At the r²SCAN level, HfPt2 (Fmmm, No. 69) shows a lattice parameter along the a axis of 4.863 Å, a cell length b of 4.866 Å, a lattice constant c of 8.707 Å, a crystallographic density Dx of 18.33 g/cm3, an average nearest-neighbor distance ⟨dNN⟩ of 2.787 Å and a mean bond length at the Hf site for 10-fold coordination of 2.834 Å.
According to HSE06, wurtz-stannite Ag2CdSiS4 has a lattice parameter along the a axis of 7.696 Å, a cell length b of 7.077 Å, a lattice constant c of 6.613 Å, a crystallographic density Dx of 4.467 g/cm3, an average nearest-neighbor distance ⟨dNN⟩ of 2.286 Å and a mean nearest-neighbour (NN) separation for sulfur of 2.136 Å. Experimentally, it has a = 7.957 Å (single crystal, 294 K, single-crystal X-ray diffraction, on the paper's own axes).
According to r²SCAN, SrAg5In (I-4m2) has a lattice parameter along the a axis of 7.270 Å, a lattice constant c of 5.558 Å, a crystallographic density Dx of 8.386 g/cm3 and an average nearest-neighbor distance ⟨dNN⟩ of 2.840 Å.
According to r²SCAN, Hf2RuAl3 (R-3m, No. 166) has a lattice parameter along the a axis of 5.223 Å, a lattice constant c of 12.70 Å, a crystallographic density Dx of 8.954 g/cm3 and an average nearest-neighbor distance ⟨dNN⟩ of 2.733 Å.
According to r²SCAN, Ta2W (I4/mmm, No. 139) has a lattice parameter along the a axis of 3.243 Å, a lattice constant c of 9.831 Å, a crystallographic density Dx of 17.53 g/cm3 and an average nearest-neighbor distance ⟨dNN⟩ of 2.783 Å.
According to r²SCAN, Y2PdAuAl4 (Amm2) has a lattice parameter along the a axis of 6.835 Å, a cell length b of 4.361 Å, a lattice constant c of 10.26 Å, a crystallographic density Dx of 6.397 g/cm3 and an average nearest-neighbor distance ⟨dNN⟩ of 2.684 Å.
According to HSE06, BeZnCdTe3 (Cc, No. 9) has a lattice parameter along the a axis of 7.438 Å, a cell length b of 13.04 Å, a lattice constant c of 7.385 Å, a crystallographic density Dx of 5.560 g/cm3, an average nearest-neighbor distance ⟨dNN⟩ of 2.546 Å and a conventional-cell β of 108.2 degrees.
At the r²SCAN level, YNi4Sn (Cmmm, No. 65) shows a lattice parameter along the a axis of 5.010 Å, a cell length b of 8.824 Å, a lattice constant c of 4.071 Å, a crystallographic density Dx of 8.164 g/cm3, an average nearest-neighbor distance ⟨dNN⟩ of 2.525 Å and a mean bond length at the Sn site for 8-fold coordination of 2.573 Å.
According to r²SCAN, ordered Mg0.5Cd0.5S (R3m, No. 160) (-1.5% biaxial strain in the (0001) plane) has a lattice parameter along the a axis of 4.019 Å, a lattice constant c of 20.22 Å, a crystallographic density Dx of 3.538 g/cm3, an average nearest-neighbor distance ⟨dNN⟩ of 2.460 Å, a minimum first-shell distance around Mg of 2.437 Å and a largest Mg–ligand distance in the first coordination shell of 2.449 Å.
At the r²SCAN level, Mg2CdO3 (P-3m1, No. 164) shows a lattice parameter along the a axis of 3.080 Å, a lattice constant c of 7.702 Å, a crystallographic density Dx of 5.486 g/cm3, an average nearest-neighbor distance ⟨dNN⟩ of 2.157 Å and a mean bond length at the Cd site for 6-fold coordination of 2.325 Å.
At the r²SCAN level, ZnCN2 (I-42d, No. 122) (-1.5% uniaxial strain along [110]) shows a lattice parameter along the a axis of 8.722 Å, a lattice constant c of 5.442 Å, a crystallographic density Dx of 3.383 g/cm3, an average nearest-neighbor distance ⟨dNN⟩ of 1.410 Å, a minimum first-shell distance around N of 1.222 Å and a largest N–ligand distance in the first coordination shell of 1.224 Å. Experimentally, unstrained ZnCN2 (I-42d) has a = 8.805, c = 5.433 Å (293 K, diffraction).
At the r²SCAN level, RbK2LaBr6 (R3, No. 146) (+1% biaxial strain in the (0001) plane) shows a lattice parameter along the a axis of 8.299 Å, a lattice constant c of 21.13 Å, a crystallographic density Dx of 3.091 g/cm3, an average nearest-neighbor distance ⟨dNN⟩ of 3.069 Å, a minimum first-shell distance around Rb of 3.370 Å and a largest Rb–ligand distance in the first coordination shell of 3.508 Å.